[N12] HfZrAu₈ [P4/m, No. 83]: theoretical band gap = 0.0 eV
[r2SCAN] In₂AlPSb₂ [I4̄m2, No. 119], on the lattice of In2GaPSb2: ⟨dNN⟩ = 2.634 Å, mean Al-site bond distance (CN = 4) = 2.665 Å
[LDA] GaS [R3̄m, No. 166], +0.75% shear strain between [11-20] and [0001] (remark: without LO-TO splitting): ω_max(Γ) = 368 cm-1; vs experimental value: GaS (3R rhombohedral R-3m): highest zone-centre phonon 362 cm⁻¹ (film, Raman)
[r2SCAN+D3(BJ)] RuNO₂F₆ [Cmmm, No. 65], at 1.5 GPa: lowest optical phonon frequency at Γ (imaginary shown as negative) = -29.94 cm-1
[HSE06] La₅LuIn₂N₂ [I4/mmm, No. 139]: mean atomic volume = 26 Å3/atom
[r2SCAN] Mo₂Co₃Cu [P6̄m2, No. 187] (remark: without LO-TO splitting): ω_max(Γ) = 270 cm-1
[PET-MAD-S 1.6 (machine-learned potential)] YPd [Cmcm, No. 63] (remark: without LO-TO splitting): ω_max(Γ) = 167 cm-1
[HSE06] AgInSn [P6₃mc, No. 186]: density of states within about 0.2 eV of the Fermi energy = 0.412 states/eV per atom